## Sc₂RuPt (space group P4/mmm, #123)
r²SCAN results
bandgap calculated with spin–orbit coupling (SOC): 0.00 eV

## TaMnIrZn (space group I-4m2, #119)
r²SCAN results
magnitude of the Mn spin magnetic moment with spin-orbit coupling: 3.67 μ_B

## LaMnFeSi₂ (space group I-4m2, #119)
r²SCAN results
bulk modulus K: 92 GPa

## SrSn2 (space group R-3m)
r²SCAN results
DOS at the Fermi level: 0.13 per eV per atom

## Ca5Cu2Sn5 (space group Immm)
r²SCAN results
imaginary dielectric function ε2 (interband only) at 0.5 eV: 37
imaginary dielectric function ε2 (interband only) at 0.75 eV: 24
imaginary dielectric function ε2 (interband only) at 1 eV: 24
imaginary dielectric function ε2 (interband only) at 1.25 eV: 17
imaginary dielectric function ε2 (interband only) at 1.5 eV: 11
imaginary dielectric function ε2 (interband only) at 2 eV: 14

## Fe₃Co (space group Cmme, #67)
r²SCAN results
magnetic moment per atom: 2.48 Bohr magnetons per atom
measured: Fe0.75Co0.25 (alloy, Im-3m): saturation moment per atom 2.45 μB (magnetization)

## SrCaHfTiO₆ (space group F-43m, #216)
r²SCAN results
theoretical smallest direct band-gap energy Eg,dir: 3.03 eV
bandgap calculated with spin–orbit coupling (SOC): 3.00 eV

## La₃Ru₈P₈ (space group P4/mmm, #123)
r²SCAN results
product of resistivity and electron mean free path along the least favourable axis: 37.2 ×10⁻¹⁶ Ω m²

## Mg₃VBr₈ (space group R-3m, #166)
r2SCAN+U+rVV10 results
electric field gradient Vzz at Mg: 0.117 ×10²¹ V/m²
EFG asymmetry parameter η at the Mg site: 0.02
magnitude of CQ(Mg): 0.561 MHz
highest nuclear quadrupole resonance frequency of magnesium: 0.168 MHz
electric field gradient Vzz at V: 0.054 ×10²¹ V/m²
EFG asymmetry parameter η at the V site: 0.07

## Ti₂NbPt₉ (space group P4/mmm, #123)
r²SCAN results
magnetic moment per atom: 0.00 Bohr magnetons per atom

## Y₃IrPt₂Zn₃ (space group P-62m, #189)
r²SCAN results
bulk modulus K: 113 GPa

## Mg₁₄SiBi (space group P-6m2, #187)
r²SCAN results
total DOS at the Fermi energy calculated with SOC: 0.38 per eV per atom

## Sr₃Ni₆As₄P₂ (space group Immm, #71)
r²SCAN results
real relative permittivity (n² − k²) at 633 nm: -3.1
imaginary relative permittivity (2nk) at 633 nm: 11

## Yb-124 (Ba₂YbCu₄O₈)
r²SCAN results
bulk-to-shear modulus ratio: 2.36
longitudinal sound velocity: 5.15 km/s
S-wave velocity VS: 2.68 km/s
Debye-averaged speed of sound: 3.00 km/s
TD: 377 K
minimum phonon thermal conductivity: 1.0 W m⁻¹ K⁻¹

## NH₄Fe(HCO₂)Cl₂ (space group C2/c, #15)
r2SCAN+U+rVV10 shifted to the HSE06 gap results
refractive index in the long-wavelength limit: 1.69
clamped-ion dielectric permittivity ε(∞): 2.85
refractive index at 589 nm: 1.71
birefringence in the long-wavelength limit: 0.132
optical anisotropy Δn (589 nm): 0.143
Abbe number Vd: 40

## Ba₂CrO₄ (space group Pnma, #62)
r2SCAN+U results
valence band effective density of states Nv at 300 K: 3.9e+20 per cm³
VB1–VB2 splitting in the spin channel of the VBM: 0.00 eV
energy separation between the spin-up and spin-down valence-band maxima: 0.06 eV

## Y₂Rh₃PtGe₄ (space group P-4m2, #115)
r²SCAN results
average QTAIM charge of Y: 1.79 e
average QTAIM charge of Rh: -0.96 e
average QTAIM charge of Pt: -1.00 e
average QTAIM charge of Ge: 0.07 e

## Sr₃CaNp₂N₆ (space group C2/m, #12)
r²SCAN results
magnitude of the Np spin magnetic moment with spin-orbit coupling: 1.63 μ_B

## HfZr₅Rh₆ (space group C2/m, #12)
r²SCAN results
shear modulus of elasticity: 59.2 GPa
modulus of elasticity in tension: 160 GPa
Poisson's ratio σ: 0.35
mass per unit volume: 9.65 g/cm3
bulk modulus B: 175 GPa
universal elastic anisotropy (AU): 0.62

## LuAg₃Cl₆ (space group R-3, #148)
r2SCAN+rVV10 results
mn* parallel to the (001) plane: 0.36 m₀
electron effective mass me* along the c direction: 0.38 m₀

## TiTaB (space group Cmcm)
r²SCAN results
total DOS at the Fermi energy calculated with SOC: 0.91 per eV per atom
E_coh (SOC): 6.66 eV per atom

## Ba₂ReO₅(OH) (space group Cm, #8)
HSE results
theoretical band gap: 3.91 eV

## stannous orthophosphate (Sn₃(PO₄)₂) (space group C2/c, #15)
r²SCAN results
electric field gradient Vzz at P: 1.30 ×10²¹ V/m²
EFG asymmetry parameter η at the P site: 0.80

## Nb2Se3S (space group P-6m2)
r2SCAN+rVV10 results
shear modulus of elasticity: 25.5 GPa
modulus of elasticity in tension: 64.7 GPa
Poisson's ratio σ: 0.27
mass per unit volume: 5.75 g/cm3
bulk modulus B: 37.1 GPa
universal elastic anisotropy (AU): 5.3